{"compound": "Sc5Ge3", "space_group": "P6_3/mcm", "system": "(0001) face", "method": "DFT-r2SCAN", "work function φ [eV]": 2.63}
{"compound": "BaIn6", "space_group": "Cmmm", "method": "the RPA on the volume (on r2SCAN's orbitals)", "V_RPA [Å3/atom]": 29.19}
{"compound": "Ruddlesden-Popper strontium orthotitanate", "experiment": "density = 4.7 g/cm³", "method": "DFT-HSE06", "theoretical direct band gap [eV]": 3.76, "density ρ [g/cc]": 5.05, "formation energy with respect to competing phases [meV per atom]": -11}
{"compound": "Ca5P3H", "space_group": "P6_3/mcm", "method": "r2SCAN+rVV10", "heat of formation [eV per atom]": -1.28}
{"compound": "Cs2AgAlF6", "space_group": "Fm-3m", "method": "G0W0 from HSE06", "min. Eg^dir (G0W0, HSE06 start) [eV]": 8.08, "Eg^dir − Eg (HSE06+G0W0) [eV]": 0.03}
{"compound": "PbZn2F6", "space_group": "P-31m", "method": "AFQMC on cohesion (against r2SCAN)", "AFQMC correction to the cohesive energy [eV per atom]": 0.01}
{"compound": "Tl2Sr(CO3)2", "space_group": "R-3m", "method": "DFT-r2SCAN", "G [GPa]": 11, "modulus of elasticity in tension [GPa]": 30}
{"compound": "Ti2NbC3", "space_group": "Pnma", "method": "DFT-r2SCAN", "G [GPa]": 211, "modulus of elasticity in tension [GPa]": 506}
{"compound": "HfCuSi", "space_group": "Pnma", "method": "DFT-r2SCAN", "net magnetic moment μ [μB/atom]": 0.00}
{"compound": "Mg2ZnSe2S", "space_group": "Cmc21", "method": "DFT-r2SCAN", "heat of formation [eV per atom]": -1.31}
{"compound": "Y2O3 (yttrium oxide)", "space_group": "R-3c", "experiment": "Y2O3 (Ia-3): formation enthalpy = -440 kcal/mol (298 K)", "method": "DFT-r2SCAN", "heat of formation [eV per atom]": -3.82}
{"compound": "Sb2SeS2", "space_group": "Pnma", "experiment": "Sb2SeS2 (alloy, Pnma): band gap = 1.42 eV (film, optical transmission)", "method": "DFT-HSE06", "theoretical Eg [eV]": 0.73}
{"compound": "Ba4N2HBr", "space_group": "R-3m", "method": "DFT-r2SCAN", "net magnetic moment μ [μB/atom]": 0.00}
{"compound": "CoRh2", "space_group": "Cm", "method": "PBEsol+DMFT at 600 K with a fixed double counting, paramagnetic", "energy gap from paramagnetic DMFT [eV]": 0.0, "mass enhancement m*/m from DFT+DMFT": 2.03, "Sommerfeld parameter γ per f.u. in dynamical mean-field theory (DMFT) [mJ/(mol K²)]": 32.5, "max. local √⟨m_z²⟩ (DMFT) [μB]": 1.80, "largest PM-state long-lived site magnetic moment along one axis calculated with DMFT [μB]": 1.15}
{"compound": "LiNd2RuO6", "space_group": "P2_1/c", "method": "DFT-HSE06", "remark": "4f levels left out", "theoretical Eg [eV]": 2.56}
{"compound": "BaN2 (barium pernitride)", "space_group": "C2/c", "experiment": "formation enthalpy = -172 kJ/mol", "method": "DFT-r2SCAN", "heat of formation [eV per atom]": -0.68}